DFT results

crystal & space group & functional & electron-phonon coupling constant λ & experiment \\
\hline
BiIrY & F$\bar{4}$3m, no. 216 & linear response in PBEsol & 0.52 & - \\
BBeTi & P$\bar{6}$m2, no. 187 & linear response in PBEsol & 0.33 & - \\
C$_2$La$_2$S & C2/m, no. 12 & linear response in PBEsol & 0.62 & - \\
Au$_2$Sr & Imma, no. 74 & linear response in PBEsol & 0.24 & - \\
C$_2$Hf$_3$NbPb$_2$ & P3m1, no. 156 & linear response in PBEsol & 0.50 & - \\
B$_2$Rh$_3$Y & P6/mmm, no. 191 & linear response in r²SCAN & 0.75 & - \\
Sr2Mg & I4/mmm & linear response in PBEsol & 0.20 & - \\
As$_2$CaPd$_2$ & I4/mmm, no. 139 & linear response in PBEsol & 0.57 & electron–phonon coupling constant = 0.474 (by McMillan's formula, inverted McMillan formula from Tc and the Debye temperature) \\
LiSe$_4$Ta$_2$ & P$\bar{3}$m1, no. 164 & linear response in PBEsol & 0.63 & - \\
PbTh & Fm$\bar{3}$m, no. 225 & linear response in PBEsol & 0.10 & - \\
GeLu$_2$Rh$_3$ & R$\bar{3}$m, no. 166 & linear response in PBEsol & 0.53 & - \\
CaCu$_2$Si$_2$ & I4/mmm, no. 139 & linear response in PBEsol & 0.26 & - \\
AgH$_2$Pd$_2$ & I4/mmm, no. 139 & linear response in r²SCAN & 1.50 & - \\
RhRuTi$_2$ & Fm$\bar{3}$m, no. 225 & linear response in PBEsol & 0.73 & - \\
BrLa$_2$N & P6$_3$/mmc, no. 194 & linear response in PBEsol & 0.15 & - \\
SbTcTi & I4/mmm, no. 139 & linear response in r²SCAN & 0.58 & - \\